cristobalite-like BPO₄ / DD-r2SCANH / calculated energy band gap: 12.11 eV
Bi₂Ir₃AsS₃ (space group C2, monoclinic) / HSE06 hybrid DFT / calculated energy band gap: 1.31 eV
CaMg₂Cu₃As₃ (space group Amm2, orthorhombic) / HSE06 hybrid DFT / calculated energy band gap: 0.00 eV
KCu3O2 (space group R3m) / HSE06 hybrid DFT / calculated energy band gap: 2.52 eV
SbAsTe2I2 (space group C2/m) / r2SCAN+rVV10 / calculated energy band gap: 0.76 eV
Lu₃Bi₂Zr₃O₈ (space group P4/mmm, tetragonal) / r2SCAN meta-GGA / calculated energy band gap: 0.00 eV
Li₂Hg₃ZnO₄ (space group Pmm2, orthorhombic) / HSE06 hybrid DFT / calculated energy band gap: 1.43 eV
Ba2Ca3Gd2Te8 (space group P2) / r2SCAN+rVV10 / calculated energy band gap: 1.38 eV
Sc₇Os₂Te₂ (space group Imm2, orthorhombic), no spin / r2SCAN meta-GGA / calculated energy band gap: 0.00 eV
BaHfCl₆ (space group F4̄3m, cubic) / HSE06 hybrid DFT / calculated energy band gap: 5.05 eV
SmTl (space group Cmcm, orthorhombic) / DFT (PBE) (remark: 4f levels left out) / calculated energy band gap: 0.00 eV
NaLi₂AlF₆ (space group P4₂/n, tetragonal) / DD-RSH-CAM / calculated energy band gap: 15.10 eV
spinel Lu₂MgSe₄ / HSE06 hybrid DFT / calculated energy band gap: 2.27 eV
CsCuThTe3 (space group Cmcm) / HSE06 hybrid DFT / calculated energy band gap: 1.71 eV
rhombohedral CsPbF₃ / G0W0 with spin-orbit coupling / calculated energy band gap: 5.15 eV
SrThF₆ (space group Cmmm, orthorhombic) / HSE06 hybrid DFT / calculated energy band gap: 8.92 eV
LiAgFe2Te4 (space group Pm) / HSE06 hybrid DFT / calculated energy band gap: 1.19 eV
CsK₂Cd₃As₃ (space group P6₃/mcm, hexagonal) / HSE06 hybrid DFT / calculated energy band gap: 0.53 eV
SrAl2O4 (space group Pc) / r2SCAN meta-GGA / calculated energy band gap: 4.59 eV [measured: SrAl2O4 (P21): optical gap 6.5 eV (onset of fundamental absorption in VUV spectra)]
BeAlBC2 (space group P2/m) / HSE06 hybrid DFT / calculated energy band gap: 1.67 eV
Fe₁₇Al₁₂Si₁₁ (space group P4/mmm, tetragonal) / r2SCAN meta-GGA / calculated energy band gap: 0.00 eV
Rb2O2 (space group I41/amd) / HSE06 hybrid DFT / calculated energy band gap: 1.48 eV
RbKCu₂F₆ (space group P4/m, tetragonal) / HSE06 hybrid DFT / calculated energy band gap: 4.67 eV
Mg2TiGeO6 (space group R3) / r2SCANh / calculated energy band gap: 4.74 eV
Na2MnSn (space group P6/mmm) / r2SCAN meta-GGA / calculated energy band gap: 0.25 eV
LiBeAs (space group P6₃mc, hexagonal) / HSE06 hybrid DFT / calculated energy band gap: 1.95 eV
Rb₃InP₂ (space group Ibam, orthorhombic) / HSE06 hybrid DFT / calculated energy band gap: 1.27 eV
MgNi₃ (space group I4/mmm, tetragonal) / r2SCAN meta-GGA / calculated energy band gap: 0.00 eV
NaBaInSb₂ (space group I4̄m2, tetragonal) / r2SCAN meta-GGA / calculated energy band gap: 0.00 eV
MnRuCl₆ (space group R3̄, rhombohedral) / r2SCAN+U / calculated energy band gap: 0.18 eV
RbYMgF₆ (space group F4̄3m, cubic) / HSE06 hybrid DFT / calculated energy band gap: 9.35 eV
AgTaKr₂Cl₆ (space group Fm3̄m, cubic) / HSE06 hybrid DFT / calculated energy band gap: 3.92 eV